HfZr2N3 in P-3m1, (10-12) surface; the study of adsorption in HSE06+D4 (starting from r²SCAN's structures); adsorption energy ΔE_O calculated with HSE06+D4: -1.14 eV
Pt15Sc16VO56 in R-3m; HSE06; calculated energy band gap: 3.16 eV
NiIr3Si2 in P2_1/m; r²SCAN; formation energy from the elements: -0.50 eV per atom
zircon-type HfSiO4, start: r²SCAN; GW (G0W0 from r²SCAN); calculated energy band gap: 8.22 eV; vs experimental value: HfSiO4 (amorphous): band gap = 6.0 eV
Sc10Bi3Te3 in P-62m; r²SCAN+rVV10; magnetic moment: 0.00 μ_B/atom
Rb2Pt(CN)4 in Imma; evGW0; calculated energy band gap: 4.75 eV
CaNb2N4 in Pnma; r²SCAN; atomic volume: 12.0 Å³ per atom
Fe3(PO4)2(OH)3 in Pbcn; r²SCAN+U; atomic volume: 9.9 Å³ per atom; vs experimental value: volume = 9.81 Å³/atom (diffraction)
alpha-Zr2O(PO4)2 in C2/m, (20-3) surface; r²SCAN; surface energy per unit area: 0.74 J/m2
Na2O2 in P-62m; r²SCAN; magnetic moment: 0.00 μ_B/atom
Ni8Rh15TiO32 in Cm; r²SCAN+U; density ρ: 6.94 g/cm^3; energy relative to competing phases: 69 meV/atom
K2PdBr4 in P4/mmm; r²SCAN+rVV10; formation energy from the elements: -1.32 eV per atom; vs experimental value: formation enthalpy = -938.1 kJ/mol (298.15 K, National Bureau of Standards selected thermochemical value)
BaCrReO6 in P312; r²SCAN+U; atomic volume: 14.7 Å³ per atom
Cs2TiW3O12 in R-3m; DD-RSH-CAM with spin-orbit coupling; calculated DD-RSH-CAM minimum direct gap minus fundamental gap: 0.08 eV
NiIr2 in Immm, (110) surface; RPBE (remark: on (110), next to Ir and Ni); dissociation barrier of adsorbed N2 (RPBE): 2.70 eV; dissociative adsorption barrier of gas-phase N2 (RPBE): 2.44 eV; RPBE dissociative adsorption energy of N2 (adjacent fragments): 0.40 eV; transition-state energy ETS for dissociative adsorption of N2 with the RPBE functional: 2.44 eV
Sc2Ti2O7 in Fd-3m; r²SCAN; atomic volume: 10.7 Å³ per atom